Calculated properties

[rev-vdW-DF2] cubic Cs2BiGaBr6 [Fm-3m]: volume = 38.1 A^3/atom
[HSEsol] tetragonal RbTlCl2 [P4/mmm]: formation energy from the elements = -1.55 eV/atom
[r2SCAN meta-GGA] Mn2SbO6 [P42/mnm]: largest atomic magnetic moment = 3.01 μ_B, μ_0M = 0.87 T, absolute spin polarisation at the Fermi level = 100 %, ferromagnetic stabilization energy relative to the lowest competing magnetic order = 27.9 meV per magnetic atom
[r2SCAN meta-GGA] Zr2BeC2 [R3m]: ρ_calc = 6.22 g/cm³, cohesive energy of the solid = 6.87 eV/atom, DOS at E_F = 0.092 per eV per atom
[r²SCAN+U] Cs4Ti3F13 [I-4m2]: theoretical smallest direct band-gap energy E_g,dir = 1.86 eV
[r2SCAN meta-GGA] Ti2O3 [Fddd] (remark: the magnetic order is undecided): net magnetic moment μ = 0.13 μB/atom
[DFT (PBE)] orthorhombic rubidium hydroxide [Cmc2_1]: volume = 16.7 A^3/atom
[HSE06 hybrid DFT] monoclinic chromous fluoride [P2_1/c]: volume = 13.4 A^3/atom; vs experimental value: volume = 12.96 Å³/atom (diffraction)
[r2SCAN meta-GGA] Y2ScGe2 [P4/mbm]: volume = 22.9 A^3/atom
[r²SCAN+rVV10] defect chalcopyrite HgIn2Te4: theoretical smallest direct band-gap energy E_g,dir = 0.96 eV; vs experimental value: band gap = 0.86 eV (defect chalcopyrite, 298 K, structure assignment uncertain)
[r²SCAN+rVV10] monoclinic Rb2LiVBr6 [C2/m] (remark: the magnetic order is undecided): largest atomic magnetic moment = 1.81 μ_B, μ_0M = 0.00 T
[r2SCAN meta-GGA] orthorhombic TlAgHfSe3 [Cmcm]: ρ_calc = 8.02 g/cm³, cohesive energy of the solid = 4.06 eV/atom
[r2SCAN meta-GGA] orthorhombic iron diantimonide [Pnnm]: largest atomic magnetic moment = 2.03 μ_B, μ_0M = 0.00 T, absolute spin polarisation at the Fermi level = 0.0 %
[r²SCAN+U] tetragonal Cs2MgMnF6 [P4/mmm]: ferromagnetic stabilization energy relative to the lowest competing magnetic order = -7 meV per magnetic atom
[r²SCAN with independent particles and HSE06's gap, where absorption reaches 1 per μm] tetragonal Ba2IrH5 [P4/nmm], gap: HSE06, wavelength: 589, thickness: 500: threshold energy hν for an absorption coefficient of 1 per micron = 0.79 eV
[r²SCAN+rVV10] Sr2MnOsO6 [I4/m]: volume = 12.0 A^3/atom